Calculated properties

crystal, space group, system, measured, theory, remark, highest Γ-point phonon frequency [cm-1]
rhombohedral NaScBi2O6 (sodium scandium bismuth oxide), R3, -, -, PBEsol, without LO-TO splitting, 544
tetragonal HfTiSi2S8, I-4m2, -, -, r2SCAN+D3(BJ)-ATM, without LO-TO splitting, 611
rhombohedral InAl3P3Sb, R3m, -, -, PET-OMAD-S (machine-learned potential), without LO-TO splitting, 428
CuAgPb2N2O2, Pm, -, -, PBEsol, without LO-TO splitting, 674
SrMgAg2In2, P-3m1, -, -, HISS, without LO-TO splitting, 182
cubic TaAl3 intermetallic, Pm-3m, -, -, r2SCAN, without LO-TO splitting, 346
monoclinic Al2S2ClBr, Cm, -1.2% equibiaxial strain in (010), -, HSE06+D3, without LO-TO splitting, 570
LaBrClI, Pm, +1.12% shear strain between [100] and [010], -, PBEsol, without LO-TO splitting, 211
Pt2CoAl3, P4/mmm, +0.75% uniaxial strain along [110], -, HSE06, without LO-TO splitting, 385
MgZn4Se5, R3m, -, -, PET-MAD-S 1.6 (machine-learned potential), without LO-TO splitting, 331
tetragonal ScCuOTe, P4/nmm, -, -, PBEsol, without LO-TO splitting, 518
monoclinic Ba2CdCaSe4 (barium cadmium calcium selenide), P2/m, lattice fixed to that of Ba2SrCaSe4, -, PBEsol, without LO-TO splitting, 182
tetragonal KLaZr2O6 (potassium lanthanum zirconium oxide), P4/mmm, -, -, PBEsol, without LO-TO splitting, 755
LuCoC2, Amm2, +1.5% shear strain between [001] and [010], -, HSE12, doubtful: the differences between the cells may be largely numerical noise or rounding; without LO-TO splitting, 1397
triclinic TaNbW10 intermetallic, P-1, -, -, PET-MAD-S 1.6 (machine-learned potential), without LO-TO splitting, 228
monoclinic SiSn, Cm, P = 1.5 GPa, -, PBEsol, without LO-TO splitting, 464
Cu5Si, P-62m, -, -, PBEsol, without LO-TO splitting, 299
tetragonal Y4NbV3Si4 (yttrium niobium vanadium silicide), I-42m, -, -, r2SCAN, doubtful; without LO-TO splitting, 355
orthorhombic AlB2PAs2, Imm2, P = 15 GPa, -, r2SCAN, without LO-TO splitting, 803
orthorhombic Na2Li4PSb, Pmm2, -, -, PBEsol+D4, doubtful: it relaxed to a cell whose proportions differ from the given one's by over 8%; without LO-TO splitting, 452
wurtzite-derived Mg2SbN3, -, -, -, r2SCAN, without LO-TO splitting, 747
rhombohedral CuGePTe, R3m, -, -, r2SCAN, without LO-TO splitting, 348
cubic Be5Pt intermetallic, F-43m, -, -, PBEsol, without LO-TO splitting, 887
LiYPtSi, F-43m, -, -, LDA, without LO-TO splitting, 357
monoclinic Se, C2/m, P = 4 GPa, "Se (trigonal, P3121) at ambient pressure: highest zone-centre phonon 233 cm⁻¹ (vibrational spectroscopy)", rVV10, without LO-TO splitting, 144
tetragonal Zr2Nb2Pd intermetallic, I4/mmm, -, -, PET-OMAD-S (machine-learned potential), without LO-TO splitting, 222
tetragonal MgLa2Ga3 intermetallic, P4/mmm, -, -, PBEsol, without LO-TO splitting, 216
Y3SiC, Pm-3m, -, -, r2SCAN, without LO-TO splitting, 447
chalcopyrite MgSiP2, -, +0.75% [100]/[001] shear strain, -, PBEsol, without LO-TO splitting, 480
Hf2PdIr, Fm-3m, -, -, PBEsol, without LO-TO splitting, 142
orthorhombic Ba2Ag2Al intermetallic, Immm, -, -, r2SCAN, without LO-TO splitting, 219
trigonal GePb2Te3, P-3m1, P = 4 GPa, -, LDA, without LO-TO splitting, 158